crystal & symmetry & case & functional & remark & result & measured \\
\hline
tetragonal LaC2 & I4/mmm & (001) surface, 9.8 Å film & DFT-PBEsol & - & surface energy 0.92 J/m2 & - \\
BaLiTeF & P4/nmm & - & SevenNet-l3i5+D3(BJ) (machine-learned potential) & - & formation energy -2.38 eV/atom & - \\
MnCoNi₂ & Pmmm & - & MEAM (force field) & not the ground state & bulk modulus 182 GPa & - \\
zincblende AlAs & - & (110)-oriented surface, 18.1 Å film & DFT-PBE & - & computed band gap 1.01 eV & bulk AlAs (F-43m): band gap 2.15 eV (300 K) \\
ordered Ba₀.₅Sr₀.₅Si₂ & P3̄m1 & Bi at the Si position (BiSi) (site 1 of 2), 1 in 16 & RPBE & doubtful: it includes the strain energy of another functional's geometry & substitution energy 0.74 eV & - \\
Li₂TaNbO₆ & R3̄ & (112̄0)-oriented surface, 5.2 Å film & DFT-PBEsol & - & electron affinity 3.55 eV & - \\
GaAsP₂Se₆ & R3 & atomically thin sheet, 4 layers & optB88-vdW & doubtful & ionization potential 5.22 eV & - \\
ordered LiI₀.₇₅Cl₀.₂₅ & Pm3̄m & - & rSCAN & - & electron effective mass 0.39 m_e & - \\
ordered AlP₀.₅As₀.₅ & R3m & neutral Al vacancy (VAl) (next to 1 As and 3 P), 28-atom cell, from the pure elements & WC & doubtful: it includes the strain energy of another functional's geometry & formation energy 4.93 eV & - \\
ZrBeSi & Cmcm & under +0.75% of biaxial strain in the (10-10) plane (on the ordered crystal's own axes) & DFT-PBEsol & - & computed gap between filled and empty levels 0.000 eV & - \\
SnSi2Ge3 & P3m1 & - & optB88-vdW & - & density of states within about 0.4 eV of the Fermi level 0.093 states/eV per atom & - \\
ordered Sn₀.₅Ge₀.₅S & Cm & (010)-oriented surface, 3.9 Å film & DFT (LDA) & - & electron affinity 4.00 eV & - \\
Al₅GaN₆ & - & thin (101̄0)-oriented layer, about 9 Å thick ({11-20} on the underlying hexagonal axes), with B for the outermost Al & DFT-PBEsol & - & mean distance to the nearest neighbour 1.702 Å; height between the outermost atoms 6.986 Å; distance from a replaced site to the nearest atom of the rest of the film 1.499 Å & - \\
HfSi₂C₃ & Cmc2₁ & (110)-oriented surface, 14.9 Å film & DFT-PBEsol & - & electron affinity 3.41 eV & - \\
ordered Hf₀.₅Ti₀.₅O₂ & P2₁2₁2 & Zr at the Hf position (ZrHf), 1 in 4 & DFT-r2SCAN & - & computed widest gap near the Fermi level 3.148 eV; computed gap between filled and empty levels 3.148 eV & Hf0.5Ti0.5O2 (orthorhombic, Pbcn): optical gap 3.42 eV (film, annealed, indirect allowed transition, XPS Hf:Ti 0.38:0.62, optical absorption) \\
α-ScHO₂ & - & neutral H vacancy (VH), 32-atom cell & DFT-PBE & - & net spin moment of the cell 1 μB & - \\
ordered PbSe₀.₇₅S₀.₂₅ & Pm3̄m & - & PET-OMat-S (machine-learned potential) & - & bulk modulus 47 GPa & - \\
TiMoS₃Se & P3m1 & neutral Se-on-Mo antisite (SeMo), 24-atom cell & PBE+D3(BJ) & doubtful: the average over energy may be far from the value at the Fermi level itself, and can even change the other way & density of states within about 0.4 eV of the Fermi level 0.423 states/eV per atom & - \\
K₂PbSiTe₄ & C2/m & (010)-oriented surface, 4.2 Å film & DFT-PBE & - & ionization potential 4.76 eV & - \\
YNbO₄ & P2₁ & (100)-oriented surface, 15.3 Å film & DFT-PBE & - & electron affinity 4.30 eV & - \\
Sr₃CdIrO₆ & R3̄c & - & DFT-r2SCAN & doubtful: it includes the strain energy of another functional's geometry & formation energy -2.20 eV/atom & - \\
MnFeO₂ & I4₁/amd & - & LDA (VWN) & - & magnetic moment 2.10 μB/atom & - \\
L12 Fe₃Pd & Pm3̄m & (111)-oriented surface, 4.3 Å film & DFT-r2SCAN & doubtful: it includes the strain energy of another functional's geometry & surface energy 1.97 J/m2 & - \\
InGaSe2 & R3m & sheet, 2 layers & PBE+D3(BJ) & - & cleavage energy 0.32 J/m2 & - \\
spinel Zr₃N₄ & - & Al at the Zr position (AlZr) (4-fold site), 16.7% Al & revPBE & - & net spin moment of the cell 0.952 μB; largest spin moment on one atom 0.106 μB & - \\
epsilon-Ag3Sn & Pmmn & In substituting for Sn, 12.5% In & DFT-PBE & - & density of states within about 0.4 eV of the Fermi level 0.279 states/eV per atom & - \\
insizwaite (PtBi₂) & - & - & DFT-PBEsol & - & density of states within about 0.4 eV of the Fermi level 0.357 states/eV per atom & - \\
ordered AlP₀.₂₅As₀.₇₅ & R3m & - & r²SCAN0 & - & computed widest gap near the Fermi level 2.958 eV; computed gap between filled and empty levels 2.958 eV & - \\
Ti2AuCu & P4mm & (110) surface, 4.5 Å film & DFT-PBEsol & - & work function 4.37 eV & - \\
chalcopyrite AgGaSe₂ & - & (110)-oriented surface, 6.3 Å film & DFT (LDA) & doubtful: it includes the strain energy of another functional's geometry & surface energy 0.44 J/m2 & - \\
KNa5Au2O2 & I4/mmm & - & DFT-PBEsol & doubtful & static dielectric constant 11.9 & - \\
rocksalt CaSe & - & (001)-oriented surface, 8.8 Å film & DFT-r2SCAN & - & electron affinity 2.24 eV & CaSe (Fm-3m): electron affinity 2.32 eV (temperature dependence of conductivity and thermionic emission) \\